First-principles data

[r2SCAN+rVV10] thortveitite-type Lu2Si2O7, sulfur replacing oxygen (S_O) (site 3 of 3), 1-in-28 replacement: calculated widest gap near the Fermi level = 4.488 eV, calculated gap between filled and empty levels = 4.488 eV [observed: undoped Lu2Si2O7 (C2/m): optical gap = 7.15 eV (10 K, exciton peak in synchrotron VUV luminescence excitation)]
[GW (G₀W₀@HSE06)] VSe [Cmcm, No. 63], tungsten replacing vanadium (W_V), 1-in-16 replacement: calculated widest gap near the Fermi level = 1.344 eV, calculated gap between filled and empty levels = 1.344 eV
[HSE] Ga6AlN7 [Cm, No. 8], neutral vacant nitrogen site (Va_N) (site 2 of 7), supercell of 28 atoms: calculated widest gap near the Fermi level = 2.637 eV, calculated gap between filled and empty levels = 0.000 eV
[HSE] Ag2CdSnS4 [Pm], neutral Ag interstitial, 32-atom cell: calculated widest gap near the Fermi level = 0.234 eV, calculated gap between filled and empty levels = 0.000 eV